TiCd (#221), nonmagnetic calculation
functional: r2SCAN meta-GGA
incompressibility: 105 GPa

B2O3 (#11)
functional: r2SCAN+rVV10
incompressibility: 38 GPa
experiment: B2O3 (Cmc21): bulk modulus 169 GPa (powder, synchrotron X-ray diffraction in a diamond anvil cell)

AgLuF4 (I41/amd)
functional: r2SCAN+rVV10
incompressibility: 104 GPa

RhAl2 (#225)
functional: r2SCAN meta-GGA
incompressibility: 136 GPa

fluorite NpO2
functional: r2SCAN meta-GGA
incompressibility: 212 GPa
experiment: bulk modulus 200 GPa (fluorite, high-pressure X-ray diffraction)

Be2Al2O5 (#15)
functional: r2SCAN meta-GGA
incompressibility: 215 GPa

Rb2Be4SiAs2 (#10)
functional: r2SCAN+rVV10
incompressibility: 26 GPa

chalcopyrite-type LiPN2
functional: DFT (PBE)
incompressibility: 134 GPa

MoIrSi (#62)
functional: r2SCAN meta-GGA
incompressibility: 275 GPa

LaPtAu (#74)
functional: r2SCAN+rVV10
incompressibility: 131 GPa

Li2Cu2ZnTe3 (P63mc)
functional: r2SCAN meta-GGA
incompressibility: 53 GPa

Na2PdP (R3m)
functional: r2SCAN meta-GGA
incompressibility: 39 GPa